Simulation summary

| Crystal | Symmetry | System | Theory | Remark | Result | expt. |
|---|---|---|---|---|---|---|
| rhombohedral CdHgS4Zn2 | R3m | - | DFT-r2SCAN | - | V/N 22.5 Å³ per atom | - |
| Y3ScPt4Sb4 | P-43m | - | DFT-PBEsol | - | calculated density 9.648 g/cm^3; average nearest-neighbor distance 2.778 Å; a-axis length 6.477 Å; mean nearest-neighbour (NN) distance of yttrium for a coordination number of 4 2.833 Å; mean nearest-neighbour (NN) distance of scandium for a coordination number of 4 2.723 Å | - |
| rhombohedral CaLi2Na2P2 | R-3m | - | WC | doubtful | harmonic mean of the directional hole effective masses 0.379 m_0 | - |
| monoclinic As3BiCd2Sn2 | C2 | - | DFT-PBEsol | - | V/N 30.0 Å³ per atom | - |
| Cs2NbF4 | I4/mmm | - | DFT-r2SCAN | - | V/N 20.0 Å³ per atom | - |
| orthorhombic AuCuMg6Zn4 | Imm2 | - | DFT-PBEsol | - | heat of formation -0.14 eV atom⁻¹ | - |
| cubic Ba3O5Si | P-43m | - | DFT-PBEsol | - | VRH Poisson's ratio 0.334; longitudinal acoustic velocity (polycrystalline average) 4.805 km/s; isotropic aggregate VS 2.398 km/s; θD from elastic constants 305.9 K | - |
| cubic Cs2F6LiMo | Fm-3m | - | mBEEF | - | V/N 16.7 Å³ per atom | - |
| rhombohedral F6IrK | R-3m | - | DFT (LDA) | - | net spin moment 0.25 μB per atom | - |
| AsP3Te6 | Cm | - | DFT (LDA) | doubtful: it includes the strain energy of another functional's geometry | formation energy referenced to the C2/m phases of As2Te3 and P2Te3 -1.721 meV per atom | - |
| monoclinic Au2CsRbSe4Te2 | C2 | +0.5% uniaxial strain along [100] | DFT-PBEsol | - | frequency of the lowest Γ-point optical mode (negative values denote imaginary frequencies) 20.28 1/cm | - |
| triclinic F6HfMn | P-1 | - | HISS | doubtful | computed bandgap energy 7.04 eV | - |
| TaMoN2 | Pmma | - | DFT-PBEsol | - | frequency of the lowest Γ-point optical mode (negative values denote imaginary frequencies) 103.2 1/cm; electron-phonon interaction constant lambda 0.854; electron mean free path λ (300 K) 3.829 nm | - |
| hexagonal AsGa3N2 | P63mc | - | DFT-PBEsol | - | frequency of the lowest Γ-point optical mode (negative values denote imaginary frequencies) 37.36 1/cm | - |
| hexagonal SiTaZr | P-62m | on the lattice of ZrMoSi | DFT-r2SCAN | - | electronic DOS in a window of about ±0.2 eV centered on the Fermi energy 0.937 states/eV per atom | - |
| rhombohedral CdSeTeZn | R3m | +1.6% biaxial strain in the (10-10) plane | DFT-PBEsol | - | V/N 28.5 Å³ per atom | - |
| cubic AgSc2Sn | Fm-3m | - | DFT (LDA) | - | B0 95 GPa | - |
| orthorhombic Hf5Se12Sn | F222 | - | DFT-r2SCAN | - | heat of formation -1.28 eV atom⁻¹ | - |
| monoclinic BaS4Sn2Sr | P2/m | - | WC | - | computed bandgap energy 1.06 eV | - |
| tetragonal BeCu2PbSe4 | I-42m | - | DFT-PBEsol | - | V/N 21.7 Å³ per atom | - |
| rhombohedral AuBa2IO2 | R-3m | - | GW (G0W0@r2SCAN) | - | computed direct band gap 3.442 eV | - |
| TiGeO4 | I-4m2 | -2.4% biaxial strain in the (110) plane | rigid-ion Morse (force field) | - | V/N 10.5 Å³ per atom | - |
| orthorhombic CdO4Zn3 | Amm2 | - | GW (G0W0@r2SCAN) | - | computed bandgap energy 1.66 eV | CdO4Zn3 (alloy, P63mc): band gap 2.46 eV (film, near-band-edge luminescence) |
| cubic MgRu4Zr | F-43m | +2% biaxial strain in the (001) plane | PET-OMAD-S (machine-learned potential) | without LO-TO splitting | highest Γ-point phonon frequency 298 1/cm | - |